Computed values

## SrAg<sub>4</sub>As<sub>2</sub> (R-3m)
DFT-r2SCAN results
volume: 21.0 Å³ per atom

## FrMoCl<sub>6</sub> (C2/c)
r²SCAN+U+rVV10 results
volume: 28.4 Å³ per atom

## Tl<sub>2</sub>InPuCl<sub>6</sub> (P2<sub>1</sub>/c)
r²SCAN+U results
volume: 32.7 Å³ per atom

## AgBi<sub>2</sub>SbTe<sub>4</sub> (P2/m)
r²SCAN+rVV10 results
volume: 30.4 Å³ per atom

## Hf<sub>2</sub>NbPt (P4/mmm)
DFT-r2SCAN results
volume: 18.8 Å³ per atom

## Sc<sub>2</sub>Mg<sub>2</sub>Hf (I4/mmm)
DFT-r2SCAN results
volume: 23.2 Å³ per atom

## Na2V3O7 (P-3)
r²SCAN+U results
volume: 13.5 Å³ per atom
measured: Na2V3O7 (P31c): volume = 13.60 Å³/atom (diffraction)

## DyErY<sub>2</sub>N<sub>4</sub> (P2/m)
DFT-r2SCAN results
volume: 14.5 Å³ per atom

## BaHgSn (P6<sub>3</sub>/mmc)
DFT-r2SCAN results
volume: 34.2 Å³ per atom
measured: volume = 33.17 Å³/atom (diffraction)

## PmH<sub>2</sub>Br (P-3m1)
r²SCAN+rVV10 results
volume: 17.0 Å³ per atom

## Ag<sub>2</sub>Zn (P-3m1)
DFT-r2SCAN results
volume: 16.2 Å³ per atom

## Hf4Ni3P8 (P-4m2)
DFT-r2SCAN results
volume: 14.8 Å³ per atom

## Mn<sub>2</sub>Fe (P-62m)
DFT-r2SCAN results
volume: 13.9 Å³ per atom

## Rb<sub>2</sub>ReI<sub>2</sub>Cl<sub>4</sub> (C2/m)
r²SCAN+rVV10 results
volume: 31.8 Å³ per atom

## K3Cd2Cl2F5 (I4/mmm)
DFT-r2SCAN results
volume: 19.7 Å³ per atom

## KNi<sub>2</sub>S<sub>3</sub> (R-3m)
DFT-r2SCAN results
volume: 20.2 Å³ per atom

## In (P4<sub>1</sub>32)
DFT-r2SCAN results
volume: 27.1 Å³ per atom
measured: In (I4/mmm): volume = 25.49 Å³/atom (diffraction)

## RbCuAl(PO<sub>4</sub>)<sub>2</sub> (P2<sub>1</sub>/c)
DFT-r2SCAN results
volume: 12.7 Å³ per atom

## TlCr<sub>2</sub>Br<sub>6</sub> (P-31m)
r²SCAN+U+rVV10 results
volume: 30.6 Å³ per atom

## La<sub>2</sub>Pd<sub>6</sub>Ge (C2/m)
DFT-r2SCAN results
volume: 19.0 Å³ per atom

## LiMnIn<sub>2</sub>Br<sub>5</sub> (Cmc2<sub>1</sub>)
r²SCAN+U+rVV10 results
volume: 28.7 Å³ per atom

## La<sub>4</sub>AgAu (P4/mcc)
DFT-r2SCAN results
volume: 31.7 Å³ per atom

## Ca<sub>2</sub>LaTaO<sub>6</sub> (R-3)
DFT-r2SCAN results
volume: 14.4 Å³ per atom

## Sn<sub>3</sub>Sb (Imm2)
r²SCAN+rVV10 results
volume: 27.7 Å³ per atom

## K<sub>2</sub>HgGeBr<sub>6</sub> (R3)
r²SCAN+rVV10 results
volume: 31.8 Å³ per atom

## AlOBr (Pca2<sub>1</sub>)
r²SCAN+rVV10 results
volume: 19.9 Å³ per atom

## Ba<sub>3</sub>Sr<sub>4</sub>Au<sub>2</sub> (C2/m)
DFT-r2SCAN results
volume: 52.0 Å³ per atom

## CaZrSb<sub>2</sub> (R-3m)
r²SCAN+rVV10 results
volume: 27.9 Å³ per atom

## C<sub>6</sub>H<sub>4</sub>Cl<sub>3</sub>NO<sub>2</sub>S (P2<sub>1</sub>/c)
r²SCAN+rVV10 results
volume: 13.4 Å³ per atom
measured: volume = 14.51 Å³/atom (299 K, diffraction)

## Sr<sub>2</sub>Mn<sub>2</sub>Ni<sub>15</sub> (R-3m)
DFT-r2SCAN results
volume: 13.2 Å³ per atom

## AuH<sub>3</sub>SI<sub>3</sub> (Pc)
r²SCAN+rVV10 results
volume: 24.7 Å³ per atom

## C<sub>8</sub>H<sub>8</sub>Br<sub>2</sub>O<sub>6</sub> (P2<sub>1</sub>/c)
r²SCAN+rVV10 results
volume: 10.8 Å³ per atom
measured: volume = 11.64 Å³/atom (293 K, diffraction)